First-principles data

With LDA, we obtain for CuNiRh [P3m1, #156] a DOS within ~0.2 eV of EF of 1.415 states/eV per atom, an average Fermi velocity of 2.558 10⁵ m/s, a spin polarization near EF of -17.01 % and a largest atomic spin magnetic moment of 0.502 Bohr magnetons. Calculations on Ag2LaY [Fm-3m, #225] with WC yield a DOS within ~0.2 eV of EF of 0.879 states/eV per atom and an average Fermi velocity of 3.353 10⁵ m/s. Calculations on Ti3Mg2 [R-3m] (-1.6% biaxial strain in the (0001) plane) with r²SCAN+D3(BJ) yield a DOS within ~0.2 eV of EF of 0.976 states/eV per atom, a spin polarization near EF of -3.98 %, a largest atomic spin magnetic moment of 1.008 Bohr magnetons, an E_strained − E_unstrained of 4.834 meV atom⁻¹ and a direction-averaged in-plane stress σip (positive for tension) of -2.700 GPa. Calculations on BaGe3Pt [I4mm, #107] with LAK yield a DOS within ~0.2 eV of EF of 0.353 states/eV per atom. Calculations on Co4RhZr [F-43m, #216] with r²SCAN+rVV10 yield a DOS within ~0.2 eV of EF of 0.819 states/eV per atom, a spin polarization near EF of -53.29 % and a largest atomic spin magnetic moment of 1.850 Bohr magnetons. Calculations on BaTeSe2 [P4mm] (-2% biaxial strain in the (001) plane) with HSE03 (remark: doubtful: the k-mesh, or the interpolation on it, may be too coarse) yield a DOS within ~0.2 eV of EF of 0.163 states/eV per atom. Calculations on ZrMoN [Pmn21] with r²SCAN+SOC yield a DOS within ~0.2 eV of EF of 0.531 states/eV per atom. Calculations on S2SnTe2Zr [P3m1, #156] with LDA yield a DOS within ~0.2 eV of EF of 0.226 states/eV per atom. Calculations on In2PSb [R3m] (at 3 GPa) with LDA yield a DOS within ~0.2 eV of EF of 0.044 states/eV per atom. Calculations on InTi2 [P6_3/mmc, #194] with PBEsol+SOC yield a DOS within ~0.2 eV of EF of 1.385 states/eV per atom. Calculations on GaO4Sr2 [I4/mmm, #139] with LDA (remark: doubtful: the average over energy may be far from the value at the Fermi level itself, and can even change the other way) yield a DOS within ~0.2 eV of EF of 1.352 states/eV per atom. With LDA, we obtain for Cr3Ta4 [P6/mmm, #191] a DOS within ~0.2 eV of EF of 0.805 states/eV per atom. With rVV10, we obtain for Cr4Ru [I4/m, #87] a DOS within ~0.2 eV of EF of 1.187 states/eV per atom. With rev-vdW-DF2, we obtain for TiZrSe4 [P-3m1] a DOS within ~0.2 eV of EF of 0.220 states/eV per atom. Calculations on Nb2V [I4/mmm, #139] with SCAN+rVV10 yield a DOS within ~0.2 eV of EF of 1.530 states/eV per atom and an average Fermi velocity of 4.046 10⁵ m/s. With r²SCAN+SOC, we obtain for bct In a DOS within ~0.2 eV of EF of 0.404 states/eV per atom, an average Fermi velocity of 16.36 10⁵ m/s, an unscreened plasma energy averaged over polarisation directions of 10.54 eV, an intraband plasma frequency ωp (E ∥ ab) of 10.49 eV, an intraband plasma frequency ωp (E ∥ c) of 10.65 eV and a bulk resistivity × MFP, directional mean of 7.513 10⁻¹⁶ Ω m². Experiment gives it a plasma energy of 10.9 eV (unrestricted Drude plus two-Lorentz fit). With r²SCAN, we obtain for NPtTa3 [Pm-3m, #221] (in the unit cell of V3PtN) a DOS within ~0.2 eV of EF of 0.553 states/eV per atom. Calculations on RuRh2Pt [I-4m2] (+0.5% uniaxial strain along [001]) with rev-vdW-DF2 yield a DOS within ~0.2 eV of EF of 1.230 states/eV per atom, an average Fermi velocity of 4.376 10⁵ m/s, an E_strained − E_unstrained of 0.346 meV atom⁻¹ and a σ (uniaxial, tension positive) of 1.623 GPa. Calculations on BaKO6Sc2 [P4/mmm, #123] with GGA-PBEsol yield a DOS within ~0.2 eV of EF of 1.322 states/eV per atom, an isotropic shear modulus μ (Hill approximation) of 41.59 GPa, a Young's modulus (Voigt–Reuss–Hill average) of 111.1 GPa, a Voigt-Reuss-Hill Poisson ratio ν_VRH of 0.336, a vL (polycrystal) of 6.303 km/s and a polycrystalline shear wave velocity of 3.132 km/s. With HSE06, we obtain for Ag2MgZn [Fm-3m, #225] a DOS within ~0.2 eV of EF of 0.229 states/eV per atom and an average Fermi velocity of 15.20 10⁵ m/s. Calculations on GaTa3 [Pm-3n, #223] with mBEEF yield a DOS within ~0.2 eV of EF of 1.350 states/eV per atom. Calculations on MnNi3S4 [P-43m, #215] ((110) plane strained biaxially by -2.25%, remaining dimensions unchanged) with LAK yield a DOS within ~0.2 eV of EF of 0.600 states/eV per atom. Calculations on BLaRh2Zn2 [P4/mmm, #123] with HSE12s yield a DOS within ~0.2 eV of EF of 0.272 states/eV per atom. With PBEsol+SOC, we obtain for GdO4Sr [Cm, #8] (in the unit cell of SrLaO4) (remark: doubtful: the cells may be in different spin or electronic states, so their differences needn't come from the stated change) a DOS within ~0.2 eV of EF of 0.492 states/eV per atom. With LDA, we obtain for Cu5W [R32, #155] (remark: doubtful: the cells may be in different spin or electronic states, so their differences needn't come from the stated change) a DOS within ~0.2 eV of EF of 0.925 states/eV per atom. With optB88-vdW, we obtain for Ge4PbSn [Imm2, #44] (at 3 GPa) a DOS within ~0.2 eV of EF of 0.150 states/eV per atom. With HISS+SOC, we obtain for CMoNTi [R-3m, #166] (in the unit cell of TiNbCN) a DOS within ~0.2 eV of EF of 0.422 states/eV per atom. With r²SCAN+D3(BJ)-ATM, we obtain for AuLaP2Zn [P3m1, #156] (in the unit cell of LaAuZnAs2) a DOS within ~0.2 eV of EF of 0.042 states/eV per atom. Calculations on AgNNi3 [Pm-3m, #221] (biaxial ε∥ = -1.5%, (001) plane) with GGA-PBEsol yield a DOS within ~0.2 eV of EF of 1.021 states/eV per atom, a largest atomic spin magnetic moment of 0.000 Bohr magnetons, an E_strained − E_unstrained of 5.859 meV atom⁻¹ and a direction-averaged in-plane stress σip (positive for tension) of -6.109 GPa. With r²SCAN, we obtain for BaCuIrNi [R3m, #160] (biaxial ε∥ = -0.8%, (0001) plane) a DOS within ~0.2 eV of EF of 0.511 states/eV per atom, an E_strained − E_unstrained of 2.533 meV atom⁻¹ and a direction-averaged in-plane stress σip (positive for tension) of -2.470 GPa. Calculations on GaNbNi6 [P4/mmm, #123] with HSE06 yield a DOS within ~0.2 eV of EF of 0.142 states/eV per atom. Calculations on HfK2O6Ru [Fm-3m, #225] with HSE06 (remark: doubtful: the cells may be in different spin or electronic states, so their differences needn't come from the stated change) yield a DOS within ~0.2 eV of EF of 0.270 states/eV per atom.